DFT results

revPBE run on (010) orthorhombic Na₂LiN₃O₆ surface [Imm2, orthorhombic], t_film = 15.4 Å finished: EA = 2.61 eV
PBEsol0 run on cubic tin(IV) sulfide (SnS₂) [Fd3̄m, cubic], Al_Sn defect, 12.5% Al-doped finished: calculated widest DOS gap near the Fermi level EF = 1.622 eV, calculated HOMO-LUMO gap = 0.000 eV; vs measured: undoped SnS2 (berndtite, P-3m1): band gap 2.1 eV
PBEsol run on (112̄0) rhombohedral MgZn₄SSe₄ surface [R3m, rhombohedral], t_film = 8.0 Å finished: mean distance to the closest neighbouring atom = 2.372 Å, height difference between the highest and lowest nuclei in the film = 6.717 Å, minimum atomic pair distance r_min = 2.252 Å
PBE run on delta-WN [P-6m2], (11-20) surface, 5.7 Å film finished: mean distance to the closest neighbouring atom = 2.110 Å, height difference between the highest and lowest nuclei in the film = 4.139 Å, minimum atomic pair distance r_min = 2.090 Å
PBEsol run on hexagonal AuAg₄In₃ [P6̄m2, hexagonal], Cd_In defect (next to 12 In), 1 in every 12 substituted (remark: doubtful) finished: average DOS within approximately ±0.4 eV of the Fermi level = 0.307 states/eV per atom
HSEsol run on GeSiN2O [Cm] finished: calculated band-gap energy = 5.31 eV
PBE run on α-Zr [P63/mmc], (0001) surface, 12.8 Å film finished: average DOS within approximately ±0.2 eV of the Fermi level = 1.286 states/eV per atom
PET-MAD-S 1.6 (machine-learned potential) run on Mg3Se2S [Cmc21] finished: transverse wave speed cT in a polycrystalline solid = 2.479 km/s, θD from elastic constants = 283.2 K
PBE run on triclinic ScAlBr₄Cl₂ [P1̄, triclinic] finished: directionally averaged hole effective mass (harmonic mean) = 0.802 m_e, E_mix (ref. ScAlCl₆ and ScAlBr₆, both R3̄) = 7.698 meV per atom
PBE run on Pb4TeS3 [Pm-3m] (remark: doubtful: the cell and its end members may not have kept one structure) finished: E_mix (ref. PbS and PbTe, both Fm3̄m) = 71.49 meV per atom
r²SCAN run on Co4HfZrSi4 [Cmmm] (remark: doubtful: it includes the strain energy of another functional's geometry) finished: E_mix (ref. Co₂HfSi₂ and Co₂ZrSi₂, both I4/mmm) = 0.440 meV per atom
PBE+D3(BJ) run on rhombohedral WSSe [R3m, rhombohedral], isolated sheet, 3-layer finished: calculated band-gap energy = 0.29 eV; vs measured: WSSe (R3m): optical gap 1.77 eV (film, 1 layer, 295 K, micro-photoluminescence peak)
SCAN run on monoclinic ZrSnSi₂SO₇ [Cm, monoclinic] finished: electron effective mass = 0.57 m_e
optB86b-vdW run on Ir3Pd2Ni3Si4 [Pm] (remark: doubtful: it includes the strain energy of another functional's geometry) finished: formation enthalpy = -0.50 eV per atom
PBE run on Cd3Se2Te [P3m1], (11-20) surface, 6.7 Å film finished: calculated band-gap energy = 1.42 eV
PBEsol run on CsCl-type cesium bromide [Pm3̄m, cubic] finished: volume per atom = 38.3 Å3/atom
PET-MAD-S 1.6 (machine-learned potential) run on trigonal ZrWC [P3m1, trigonal] (remark: without LO-TO splitting) finished: highest-frequency Γ mode without LO–TO splitting = 613 cm-1
PET-OMat-S+D3(BJ) (machine-learned potential) run on monoclinic Mg₂SnBr₆ [C2/m, monoclinic] finished: volume per atom = 28.9 Å3/atom
PBEsol run on (101̄0) trigonal MgNi₂O₃ surface [P3̄m1, trigonal], t_film = 5.1 Å (remark: doubtful) finished: max. atomic spin moment ms = 0.660 μ_B
PBE run on tetragonal Li₂ZnCdP₂ [P4̄m2, tetragonal] finished: frequency of the highest optical mode at Γ in the computed cell = 367.1 cm-1, E_mix (ref. LiZnP and LiCdP, both F4̄3m) = 10.16 meV per atom
LDA run on rhombohedral antimony arsenide (SbAs) [R3m, rhombohedral], (112̄0) slab, t_film = 4.0 Å finished: average DOS within approximately ±0.2 eV of the Fermi level = 0.286 states/eV per atom
PET-OMAD-S (machine-learned potential) run on hexagonal SrZn₃Cu₂ [P6/mmm, hexagonal] finished: bulk elastic modulus = 75 GPa
r²SCAN run on TiGeSi [C2/c], (001) surface, 4.4 Å film finished: surface energy σ = 1.63 J/m2
PBE run on (112̄0) rhombohedral InGa₂AlAs₄ surface [R3m, rhombohedral], t_film = 8.3 Å finished: mean distance to the closest neighbouring atom = 2.492 Å, height difference between the highest and lowest nuclei in the film = 7.221 Å, minimum atomic pair distance r_min = 2.451 Å
PBE run on triclinic Be₂SiGeAs₂P₂ [P1, triclinic] finished: volume per atom = 18.6 Å3/atom
PET-OMAD-S (machine-learned potential) run on Zr3Ti2VC6 [C2/m] finished: arithmetic mean of the Voigt and Reuss shear moduli = 163.8 GPa, Hill Young's modulus EH = 401.0 GPa, Poisson's ratio (Voigt–Reuss–Hill average) = 0.224, longitudinal sound velocity vl (polycrystalline) = 8.648 km/s, transverse wave speed cT in a polycrystalline solid = 5.156 km/s, θD from elastic constants = 762.6 K
PBEsol run on ZrTi4N5 [Immm], (001) surface, 22.8 Å film finished: average DOS within approximately ±0.2 eV of the Fermi level = 0.438 states/eV per atom
PBEsol run on (010) monoclinic ordered Sn₀.₅Ge₀.₅O₂ surface [P2₁/c, monoclinic], t_film = 7.4 Å finished: EA = 6.39 eV
PBE run on (112̄0) rhombohedral ordered Sc₀.₇₅In₀.₂₅N surface [R3̄m, rhombohedral], t_film = 6.5 Å finished: mean distance to the closest neighbouring atom = 2.097 Å, height difference between the highest and lowest nuclei in the film = 4.852 Å, minimum atomic pair distance r_min = 2.054 Å
PBEsol run on monoclinic YSc₄N₅ [C2/m, monoclinic] finished: bulk elastic modulus = 200 GPa
r²SCAN run on C15 ZrV₂ [Fd3̄m, cubic], neutral vanadium on the Zr site, V-rich case, periodic cell with 24 atoms finished: formation energy = 0.57 eV
PBEsol run on KLiBi2O6 [R32] finished: formation enthalpy = -1.17 eV per atom